{"compound": "orthorhombic lanthanum dititanate", "space_group": "Cmc21", "method": "HSE06", "calculated widest gap near the Fermi level [eV]": 4.402, "calculated gap between filled and empty levels [eV]": 4.402, "experimental value": "La2Ti2O7 (P21): optical gap = 4.05 eV (from a Tauc plot, at an unstated temperature, by diffuse reflectance, on a powder)"}
{"compound": "PtPd2", "space_group": "I4/mmm", "method": "PET-OMat-S (machine-learned potential)", "formation energy [eV per atom]": -0.03}